First-principles data

We ran DFT (PBE) on ZnS [R3m, rhombohedral] and found that its volume is 20 Å3/atom. In the lab, ZnS (8-layer polytype, P63mc) shows a volume of 19.71 Å³/atom (diffraction).
When GaAlN$_2$ [R3m, rhombohedral] (on the lattice of InAlN2) is calculated with DFT (PBE), the low-frequency dielectric constant is 13.
We ran DFT-LDA on MoVN$_2$ [P4/mmm, tetragonal] (at 2.5 GPa) and found that its calculated energy gap is 0.0 eV.
We ran PBE0 on Ba$_2$YbSbO$_6$ [Fm-3m, cubic] (remark: 4f levels left out) and found that its calculated energy gap is 5.7 eV.
We ran revTPSS on VW3Ge4Si4 [Imm2] and found that its volume is 14 Å3/atom.
We ran DFT (PBEsol) on Ga$_4$N$_2$PAs [I-42m, tetragonal] and found that its volume is 16 Å3/atom.
We ran HSE06@PBE on SiGe [Cm] (+2.25% shear strain between [001] and [010]) and found that its calculated minimum vertical band gap is 1.021 eV.
When Pb2HfTiO6 [R3m] is calculated with GW (G0W0 from PBE), the calculated minimum vertical band gap is 3.962 eV.
When ZnSiP$_2$ [R3m, rhombohedral] is calculated with DFT (PBEsol), the formation energy from the elements is -0.2 eV atom⁻¹. Experiment gives ZnSiP2 (I-42d) a formation enthalpy of -123.9 kJ/mol.
When MgZnGe$_2$O$_6$ [C2/c, monoclinic] is calculated with r2SCAN meta-GGA, the formation energy from the elements is -2.1 eV atom⁻¹.
When C15 CaPt2 [Fd-3m] is calculated with SCAN, the calculated energy gap is 0.0 eV.
When a sheet of WMoS4 is calculated with DFT (PBEsol), the electron affinity is 5.6 eV.
We ran PET-MAD-S 1.6 (machine-learned potential) on TlVC2 [R3m] and found that its bulk elastic modulus is 122 GPa.
We ran DFT-LDA on LaYGa$_2$O$_6$ [P4/mmm, tetragonal] (at 3 GPa) and found that its volume is 11 Å3/atom.
We ran DFT (PBE) on Mn2Pt2SnSb [R3m] and found that its D(E) averaged from about 0.2 eV below to about 0.2 eV above E$_F$ is 0.466 states/eV per atom, its spin polarization near E$_F$ is 5.82 % and its largest on-site spin moment is 4.303 μ_B.
When MgZn$_4$S$_3$Se$_2$ [R3m, rhombohedral] is calculated with vdW-DF-cx, the bulk elastic modulus is 63 GPa.
We ran SevenNet-l3i5+D3(BJ) (machine-learned potential) on K$_4$SrSe$_2$F$_2$ [P4/mmm, tetragonal] (+2.4% uniaxial strain along [001]) and found that its volume is 39 Å3/atom.
We ran DFT (PBE) on Mn$_2$OSe [R-3m, rhombohedral] (at 15 GPa) and found that its D(E) averaged from about 0.2 eV below to about 0.2 eV above E$_F$ is 0.527 states/eV per atom, its average v$_F$ is 3.401 10⁵ m/s, its spin polarization near E$_F$ is -28.36 % and its largest on-site spin moment is 3.459 μ_B.
When Sn$_2$CGe [P-4m2, tetragonal] (at 2 GPa) is calculated with PET-OMat-S (machine-learned potential) (remark: without LO-TO splitting), the highest-frequency Γ mode without LO–TO splitting is 463 cm⁻¹.
We ran RPBE on YPt2Ga2 [I4/mmm] (-1.5% biaxial strain in the (110) plane) and found that its D(E) averaged from about 0.2 eV below to about 0.2 eV above E$_F$ is 0.523 states/eV per atom.
When HfRhGe [P-62m, hexagonal] (-3% biaxial strain in the (0001) plane) is calculated with r2SCAN meta-GGA, the calculated energy gap is 0.0 eV.
We ran DFT-LDA on ZrWSiN [R3m, rhombohedral] and found that its lattice parameter a is 3.169 Å, its lattice parameter c is 18.93 Å, its crystal density is 9.594 g/cm³, its mean nearest-neighbour distance is 2.255 Å, its minimum first-shell distance around Si is 2.606 Å and its distance from Si to its farthest first-shell neighbor is 2.845 Å.
We ran PET-OMAD-S (machine-learned potential) on Ba$_3$Mo$_2$O$_7$ [I4/mmm, tetragonal] and found that its lowest zone-center optical phonon frequency (negative if imaginary) is 74.26 cm⁻¹.
We ran r2SCAN meta-GGA on AlN [Fm-3m, cubic] and found that its volume is 8 Å3/atom. Measurements on AlN (P63mc) find a volume of 10.43 Å³/atom (diffraction).
When RuRh [P-6m2, hexagonal] is calculated with DFT-LDA (remark: doubtful: it includes the strain energy of another functional's geometry), the relative energy E$_{rel}$ vs. the CuPt-type polymorph is -26.84 meV/atom.
We ran GFN1-xTB (tight binding) on 3C-SiC [F-43m, cubic] and found that its E − E$_{WZ}$ is -40.90 meV/atom.
We ran DFT (PBEsol) on HfZr7N8 [C2/m] (-2.25% biaxial strain in the (001) plane) and found that its calculated energy gap is 0.0 eV.
When Pb$_2$FeTaO$_6$ [Fm-3m, cubic] (spins ferromagnetic) is calculated with vdW-DF, the magnetization M is 0.5 Bohr magnetons per atom.
When a 2D sheet of MoTe$_2$ (+3% biaxial strain in its plane) is calculated with DFT (PBE), the vacuum work function is 4.7 eV.
We ran r2SCAN+rVV10+SOC on SrNbSbS6 [P312] (-3% uniaxial strain along [0001]) (remark: doubtful) and found that its D(E) averaged from about 0.2 eV below to about 0.2 eV above E$_F$ is 0.066 states/eV per atom.
We ran DFT (PBEsol) on La$_2$ScIn$_9$ [P-3m1, trigonal] and found that its lattice parameter a is 6.547 Å, its lattice parameter c is 8.004 Å, its crystal density is 7.580 g/cm³ and its mean nearest-neighbour distance is 3.194 Å.
When GaAl$_5$As$_6$ [Pmm2, orthorhombic] (-1.5% biaxial strain in the (001) plane) is calculated with PBE+D4, the average electron effective mass is 0.33 m_e.